Simulation summary

orthorhombic Pd₅Hg in Cmmm, orthorhombic, in the Pd₅Zn lattice
functional: DFT-PBEsol
lowest zone-centre optic mode frequency (negative when imaginary): 119.7 cm-1

GaPO4 in F-43m
functional: r2SCAN+D3(BJ)
lowest zone-centre optic mode frequency (negative when imaginary): -134.1 cm-1
direction-averaged optical dielectric constant: 2.051
zero-frequency electronic refractive index (directional average): 1.432
extraordinary minus ordinary refractive index: 0.000
observed: GaPO4 (P3121): electronic permittivity = 2.57 (optical); GaPO4 (cristobalite type): refractive index = 1.56 (at 589 nm)

trigonal YGa₄BN₆ in P3m1, trigonal
functional: DFT-r2SCAN
lowest zone-centre optic mode frequency (negative when imaginary): -239.7 cm-1
direction-averaged optical dielectric constant: 6.007
zero-frequency electronic refractive index (directional average): 2.451
extraordinary minus ordinary refractive index: -0.130

tetragonal ZnGa₂Se₄ in P4̄2m, tetragonal
functional: MACE-MPA-0 (machine-learned potential)
lowest zone-centre optic mode frequency (negative when imaginary): 68.81 cm-1

trigonal Ac₂O₃ in P3̄m1, trigonal
functional: DFT-HSE06
lowest zone-centre optic mode frequency (negative when imaginary): 79.69 cm-1

monoclinic HfPtSe₂Te₂ in Pm, monoclinic
functional: r2SCAN+D3(BJ)
lowest zone-centre optic mode frequency (negative when imaginary): 52.47 cm-1

rhombohedral In₅AlSb₆ in R3, rhombohedral
functional: SevenNet-0 (machine-learned potential)
lowest zone-centre optic mode frequency (negative when imaginary): 38.08 cm-1

orthorhombic ZrPtPdAu in Pmmm, orthorhombic
functional: MACE-MPA-0 (machine-learned potential)
lowest zone-centre optic mode frequency (negative when imaginary): 91.79 cm-1